DFT results

cubic mercury(II) fluoride by GW (G0W0 from PBE) → calculated band gap 2.51 eV
In1 Lu1 O3 (#62) by PBE → volume 12.8 Å³ per atom
Ta2NbC3 (P-6m2), -3% uniaxial strain along [0001] by r²SCAN (remark: doubtful: the k-mesh, or the interpolation on it, may be too coarse) → energy relative to the unstrained cell 23.35 meV/atom, uniaxial stress, positive in tension -21.08 GPa
SiGe (Pmma), +1.2% biaxial strain in the (100) plane by GW (G0W0 from PBE) → calculated smallest direct gap 0.994 eV
β-lithium metatitanate, (100) plane strained biaxially by -1% by PBE → lattice constant a 5.113 Å, lattice constant b 8.747 Å, lattice constant c 9.700 Å, density 3.408 g/cm³, mean distance to the nearest neighbour 2.001 Å, shortest distance from O to its first shell of neighbours 1.960 Å [lab value: Li2TiO3 (C2/c): a = 5.049, b = 8.807, c = 9.715 Å (powder X-ray diffraction, on the paper's own axes); unstrained Li2TiO3 (C2/c): density 3.42 g/cm³]
SnSiC2 (Pmm2) by PBEsol → energy of formation 0.70 eV per atom
Mo1 S6 Se2 W3 (#8), uniaxial [001] strain of -0.8% by GFN1-xTB (tight binding) (remark: doubtful) → hole mass (harmonic mean over directions) 1.355 m_e
Re2SeMoO12 (P4mm), on the lattice of Re2WMoO12 by PBE+U (remark: doubtful) → density of states within about 0.4 eV of the Fermi level 0.116 states/eV per atom
K1 Li1 Nb1 O6 Ta1 (#146) by LDA (remark: doubtful) → hole mass (harmonic mean over directions) 1.875 m_e
ordered GaP0.5As0.5 (#6), (010) plane strained biaxially by +1.2% by LDA → lattice constant a 6.817 Å, lattice constant b 3.867 Å, lattice constant c 9.645 Å, density 4.806 g/cm³, mean distance to the nearest neighbour 2.380 Å, shortest distance from P to its first shell of neighbours 2.357 Å
Nb1 O6 Pb2 Sn1 (#123) by PBEsol → density of states within about 0.2 eV of the Fermi level 0.368 states/eV per atom
Al7 As4 P3 (#5), (001) plane strained biaxially by -2% by PBE → longest distance from As to its first shell of neighbours 2.462 Å, strain normal to the (001) plane 1.562 %
Cl6 In1 K3 (#225), at p = 1.5 GPa by r²SCAN → volume 29.9 Å³ per atom [lab value: Cl6 In1 K3 (P21/c) at ambient pressure: volume 27.65 Å³/atom (295 K, diffraction)]
As1 In4 P2 Sb1 (#5) by r²SCAN → volume 28.6 Å³ per atom
Mo3 S4 Se2, free-standing 2D crystal by LDA (remark: doubtful) → hole mass (harmonic mean over directions) 0.620 m_e
Ag5 Co3 Ru2 (#187) by PBE → density of states within about 0.2 eV of the Fermi level 0.825 states/eV per atom, spin polarisation near the Fermi level -14.67 %, largest spin moment on one atom 1.494 μB
NaTaO3 (R3c) by LDA (remark: doubtful: it includes the strain energy of another functional's geometry) → energy of formation -3.08 eV per atom [lab value: NaTaO3 (orthorhombic perovskite, Pnma): formation enthalpy -1378 kJ/mol, or -2.856 eV/atom (powder, 298 K, oxide melt solution calorimetry with thermochemical cycle)]
ordered Sn0.2Si0.8C (#160) by PBE → lattice constant a 3.193 Å, lattice constant c 39.44 Å, density 4.164 g/cm³, mean distance to the nearest neighbour 1.912 Å
In1 N3 Sc2 (#12), (001) plane strained biaxially by +1.6% by LDA → energy relative to the unstrained cell 7.052 meV/atom, mean in-plane stress, positive in tension 6.450 GPa
ordered Ge0.2Si0.8C (#156) by HSE06@PBE → calculated smallest direct gap 3.919 eV
Fe1 Ni1 (#12), (100) plane strained biaxially by +0.75% by PBE → volume 11.5 Å³ per atom [lab value: unstrained Fe1 Ni1 (P4/mmm): volume 11.49 Å³/atom (diffraction)]
MgZn2O3 (P3m1), -1% biaxial strain in the (0001) plane by rigid-ion Morse (force field) (remark: without LO-TO splitting) → top optical phonon 706 cm⁻¹
Sc4InAl2GaN8 (P2/m) by HSE03 → calculated band gap 1.82 eV
K1 S2 Sb1 (#166) by PBE → volume 26.6 Å³ per atom
S4 Sn1 Zr1, free-standing 2D crystal by HSEsol → calculated smallest direct gap 1.653 eV
Cd1 Mg1 S3 Zn1 (#156) by PET-OMat-S+D3(BJ) (machine-learned potential) → volume 22.2 Å³ per atom
Ge1 Pb1 (#164) by r²SCAN → density of states within about 0.2 eV of the Fermi level 0.127 states/eV per atom
CaSnO2S (P4/mmm), on the lattice of CaTiO2S by PBE → bulk modulus 173 GPa
B1 In2 Sb3 (#164), (11-20) in-plane biaxial strain of +2%, no out-of-plane cell relaxation by r²SCAN → mean distance to the nearest neighbour 2.910 Å, shortest distance from In to its first shell of neighbours 3.372 Å, longest distance from In to its first shell of neighbours 3.656 Å
Pt2 Si3 (#194), (0001) plane strained biaxially by +2.4% by RPBE → calculated band gap 0.00 eV
B4 Re1 Th1 (#65), (001) plane strained biaxially by +1% by r²SCAN → longest distance from Re to its first shell of neighbours 2.744 Å, strain normal to the (001) plane -0.586 %
rock salt titanium monocarbide by PBEsol → energy of formation -0.91 eV per atom [lab value: formation enthalpy -184.1 kJ/mol, or -0.95401 eV/atom (NaCl type, 298 K)]